cubic potassium calcium trifluoride; PBE; D_calc 2.512 g/cm3; mean nearest-neighbour distance 2.426 Å; unit cell dimension a 4.481 Å; average distance from the Ca site to its 6 nearest neighbors 2.241 Å [observed: KCaF3 (Pnma): density = 2.67 g/cm³ (single crystal, laser host, lightly Yb-doped)]
Ca6N2SbAs (space group Fm-3m, No. 225), (110) plane strained biaxially by +1.2%; PBE; D_calc 3.376 g/cm3; mean nearest-neighbour distance 2.619 Å; shortest As nearest-neighbour distance 3.395 Å; maximum first-shell bond length around arsenic 3.452 Å; relative change in the (110) interplanar spacing -0.479 %
NaBiO3 (sodium bismuthate(V)) (space group R3c, No. 161); LDA; D_calc 7.237 g/cm3; mean nearest-neighbour distance 2.116 Å; unit cell dimension a 5.621 Å [observed: NaBiO3 (R-3): density = 6.5 g/cm³ (given as relative density)]
SrPd2AsBi (space group I4mm, No. 107); r2SCAN; D_calc 8.425 g/cm3; mean nearest-neighbour distance 2.745 Å; unit cell dimension a 4.570 Å; cell parameter along the c axis 11.03 Å; average distance from the Bi site to its 5 nearest neighbors 2.791 Å
MoCu5 (space group P6322, No. 182); r2SCAN; D_calc 9.278 g/cm3; mean nearest-neighbour distance 2.563 Å; unit cell dimension a 4.471 Å; cell parameter along the c axis 8.552 Å; average distance from the Mo site to its 12 nearest neighbors 2.597 Å
rocksalt hafnium mononitride; PBE; D_calc 13.62 g/cm3; mean nearest-neighbour distance 2.272 Å; unit cell dimension a 4.544 Å; average distance from the Hf site to its 6 nearest neighbors 2.272 Å [observed: density = 13.8 g/cm³ (NaCl type, X-ray density), a = 4.52 Å (experimental value quoted from Structure Reports)]
RuNiAl2 (space group Pmn21, No. 31); PBE; D_calc 6.323 g/cm3; mean nearest-neighbour distance 2.502 Å; unit cell dimension a 2.836 Å; unit-cell parameter b 6.275 Å; cell parameter along the c axis 6.308 Å; average distance from the Al site to its 8 nearest neighbors 2.596 Å
B2Te3 (space group R-3c, No. 167); r2SCAN+rVV10; D_calc 4.912 g/cm3; mean nearest-neighbour distance 2.171 Å; unit cell dimension a 6.421 Å; cell parameter along the c axis 22.98 Å; average distance from the Te site to its 2 nearest neighbors 2.171 Å